Computed values

Formula, Space group, Case, Theory, Result, measured
Cr2NaKO4, Imma, -, DFT-r2SCAN, total magnetic moment per atom 0.75 μ_B/atom, -
LiLuI4, P2/c, -, DFT-HSE06, computed VBM–CBM gap 3.80 eV, -
NiGa2O4, Imma, -, r²SCAN+U, maximum local magnetic moment 1.69 μ_B; Js 0.00 T; FM stabilisation energy against the most favourable competing order -6 meV per magnetic atom, -
Ga4CsAs3Se2, P-4m2, -, DFT-r2SCAN, r2SCAN electronic dielectric constant 8.16, -
olivine-type SnMg2S4, -, -, DFT-r2SCAN, ρ 3.21 g/cm^3; energy relative to competing phases 10 meV per atom; cohesive energy 3.80 eV atom⁻¹, "density = 3.237 g/cm³ (orthorhombic, single crystal, calculated from X-ray cell)"
RhSeCl, P63mc, -, DFT-HSE06, computed VBM–CBM gap 2.20 eV, "band gap = 1.4 eV (powder, 295 K, transmission EELS onset)"
chalcopyrite GaCuS2, -, -, DFT-r2SCAN, energy change ΔE on giving off solid S 1.25 eV atom⁻¹; weight loss as sulfur in the first decomposition step 21.7 %, -
LaNa3S3, Pm-3m, -, r²SCAN+rVV10, energy relative to competing phases 70 meV per atom, -
Ni2SeS, P-6m2, -, "r²SCAN linear response, Monte Carlo", Néel point calculated by the linear-response method 639 K, -
Fe2NaRbO4, P21, -, DFT-r2SCAN, heat of formation -1.77 eV atom⁻¹, -
Os4BaSb12, Im-3, -, DFT-r2SCAN, total magnetic moment per atom 0.00 μ_B/atom, -
TcTi2, P4/mmm, -, DFT-r2SCAN, average volume per atom 15.7 A^3/atom, -
Al3PtLa, I4mm, -, DFT-r2SCAN, ρ 6.75 g/cm^3; energy relative to competing phases -17 meV per atom; cohesive energy 5.00 eV atom⁻¹; D(EF) 0.48 per eV per atom, -
Rh3RuFe4, Cmmm, -, DFT-r2SCAN, total magnetic moment per atom 2.27 μ_B/atom, -
GaPt2Mg, I4/mmm, -, DFT-r2SCAN, average volume per atom 14.9 A^3/atom, -
YOsB, Pnma, no spin, DFT-r2SCAN, ρ 9.03 g/cm^3; cohesive energy 6.50 eV atom⁻¹; D(EF) 0.24 per eV per atom, -